Simulation summary

Crystal, Space group, System, observed, Theory, Result
Ni3B, Pnma, -, "volume = 9.48 Å³/atom (293 K, diffraction)", PBE+D3, atomic volume 9 A^3/atom
ferrite (Fe), -, -, "volume = 11.70 Å³/atom (8 K, diffraction)", DFT (LDA), atomic volume 10 A^3/atom
SnF4, I4/mmm, -, "formation enthalpy = -1188 kJ/mol, or -2.463 eV/atom (298.15 K)", DFT (r2SCAN), formation energy per atom -2.6 eV per atom
demicheleite-(I) (BiSI), -, on the r2SCAN+rVV10 structure, smallest direct gap = 1.63 eV (room-temperature photoluminescence peak), G0W0 from PBE, calculated minimum direct band gap 2.51 eV